W2SSe3 (C2/m) by HSE06@PBE -> theoretical band gap 1.36 eV
vacancy-ordered double perovskite Rb2TeCl6, (111) surface, 18.3 Å thick film by DFT (LDA) (remark: doubtful: it includes the strain energy of another functional's geometry) -> surface energy 0.11 J/m²
InGaAl2P4 (R3m), (11-20) surface, 5.9 Å thick film by HSE06+D3(BJ) -> ionization energy 5.97 eV
SiO2 (Pna21) by SevenNet-l3i5+D3(BJ) (machine-learned potential) -> volume 14.5 Å³ per atom; vs experiment: SiO2 (P3121): volume 12.58 Å³/atom (diffraction)